{"formula": "Ba4Ga6O12S", "sg": "I-43m", "case": "constrained to the Sr4Ga6O12S lattice", "xc": "DFT-HSE06", "calculated band gap [eV]": 3.7}
{"formula": "MgCdZnSe3", "sg": "P6_3mc", "case": "under 3 GPa pressure", "xc": "DFT-r2SCAN", "electron effective mass [electron masses]": 0.15}
{"formula": "IAtCl2", "sg": "P-1", "case": "under 1 GPa pressure", "xc": "ωB97X", "calculated smallest direct gap [eV]": 5.370}
{"formula": "GdPd2Ga3", "sg": "P6/mmm", "case": "constrained to the GdPd2Al3 lattice", "xc": "DFT-r2SCAN", "density of states within about 0.2 eV of the Fermi level [states/eV per atom]": 0.373, "spin polarisation near the Fermi level [%]": -8.86, "largest spin moment on one atom [μB]": 6.843}
{"formula": "C10H11NTe", "sg": "P-1", "case": "under 2 GPa pressure", "xc": "r2SCAN+D3(BJ)", "lattice constant a [Å]": 6.964, "lattice constant b [Å]": 8.242, "lattice constant c [Å]": 8.644, "density [g/cm³]": 2.135, "mean distance to the nearest neighbour [Å]": 1.168, "shortest distance from C to its first shell of neighbours [Å]": 1.070, "experiment": "C10H11NTe (P-1): a = 7.886, b = 8.385, c = 9.336 Å (single crystal, 294 K, single-crystal X-ray diffraction, on the paper's own axes)"}
{"formula": "Ag3AuIn8", "sg": "I4/m", "xc": "DFT-PBEsol", "volume [Å³ per atom]": 22}
{"formula": "In5Al2N3P4", "sg": "R3m", "xc": "DFT-r2SCAN", "formation energy [eV per atom]": -0.2}
{"formula": "HfZrW2Se2Te6", "sg": "Pm", "xc": "rev-vdW-DF2", "density [g/cm³]": 8.429, "mean distance to the nearest neighbour [Å]": 2.693, "lattice constant a [Å]": 6.699, "lattice constant b [Å]": 3.536, "lattice constant c [Å]": 12.99, "β of the conventional cell [°]": 91.32}
{"formula": "Os2B3", "sg": "P6_3/mmc", "xc": "DFT-PBEsol", "elastic constant C44 [GPa]": 227.8, "Poisson's ratio (Hill average)": 0.254, "longitudinal speed of sound in a polycrystal [km/s]": 6.630, "transverse speed of sound in a polycrystal [km/s]": 3.806, "elastic Debye temperature [K]": 594.9}
{"formula": "CrAlF6", "sg": "Fm-3m", "case": "constrained to the MoAlF6 lattice", "xc": "SCAN", "magnetic moment [μB per atom]": 0.4}
{"formula": "PdV2S6", "sg": "C2/m", "xc": "DFT (LDA)", "calculated band gap [eV]": 0.0}
{"formula": "MgCN2", "sg": "R-3m", "case": "-1% biaxial strain in the (11-20) plane", "xc": "SCAN+rVV10", "hole mass (harmonic mean over directions) [m_e]": 1.181}
{"formula": "InAl5As3P3", "sg": "P3m1", "xc": "DFT-r2SCAN", "density [g/cm³]": 3.494, "mean distance to the nearest neighbour [Å]": 2.412, "lattice constant a [Å]": 3.987, "lattice constant c [Å]": 19.59, "mean distance from the P site to its 4 nearest neighbours [Å]": 2.406}
{"formula": "tin(IV) fluoride", "sg": "C2/c", "xc": "MGGAC", "remark": "doubtful", "hole mass (harmonic mean over directions) [m_e]": 2.593}
{"formula": "FeCoPd4Ni5", "sg": "Cm", "case": "biaxially strained by -1.5% in the (001) plane", "xc": "BEEF-vdW", "density of states within about 0.4 eV of the Fermi level [states/eV per atom]": 1.070, "spin polarisation near the Fermi level [%]": -61.73, "largest spin moment on one atom [μB]": 2.893}
{"formula": "LaNbCo4", "sg": "F-43m", "xc": "MACE-MPA-0 (machine-learned potential)", "formation energy [eV per atom]": 0.1}
{"formula": "C2H8N2", "sg": "P2_1/c", "case": "under 1 GPa pressure", "xc": "r2SCAN+D3(BJ)", "electron effective mass [electron masses]": 0.60}
{"formula": "CaGeC2O6", "sg": "R-3", "case": "constrained to the CaSnC2O6 lattice", "xc": "DFT-PBEsol", "onset of strong absorption (10 per μm) [eV]": 3.699, "reflectance at 589 nm [%]": 11.81, "refractive index at 589 nm": 2.047, "extinction coefficient at 589 nm": 0.000, "refractive index at 193 nm": 2.126, "extinction coefficient at 193 nm": 1.053}
{"formula": "La5Ag4Zn", "sg": "P4/mmm", "xc": "PET-OMAD-S (machine-learned potential)", "remark": "doubtful: it relaxed to a cell whose proportions differ from the given one's by over 8%", "elastic constant C44 [GPa]": 20.12, "Poisson's ratio (Hill average)": 0.404}
{"formula": "BaSrAgBi", "sg": "F-43m", "case": "-2% biaxial strain in the (111) plane", "xc": "PET-OMAD-S (machine-learned potential)", "volume [Å³ per atom]": 33}
{"formula": "bismuth titanate", "sg": "I4/mmm", "xc": "r2SCAN0", "onset of strong absorption (10 per μm) [eV]": 5.429, "reflectance at 589 nm [%]": 17.01, "refractive index at 589 nm": 2.404, "extinction coefficient at 589 nm": 0.000, "refractive index at 193 nm": 3.536, "extinction coefficient at 193 nm": 1.268, "experiment": "Bi4Ti3O12 (phase not stated): refractive index 2.59 (single crystal)"}
{"formula": "ordered Ga0.625Al0.375As", "sg": "Amm2", "xc": "DFT-r2SCAN", "calculated smallest direct gap [eV]": 1.469}
{"formula": "BaLi2SiS3Se", "sg": "P1", "xc": "DFT-r2SCAN", "onset of strong absorption (10 per μm) [eV]": 4.351, "reflectance at 589 nm [%]": 15.31, "refractive index at 589 nm": 2.286, "extinction coefficient at 589 nm": 0.000, "refractive index at 193 nm": 2.584, "extinction coefficient at 193 nm": 1.487}
{"formula": "TiMnFe2Ir2Al2", "sg": "P-4m2", "case": "P-4m2 site ordering, fraction of unlike pairs = 100%", "xc": "rMS-RPBEl", "density of states within about 0.4 eV of the Fermi level [states/eV per atom]": 0.413, "spin polarisation near the Fermi level [%]": 93.08, "largest spin moment on one atom [μB]": 2.971}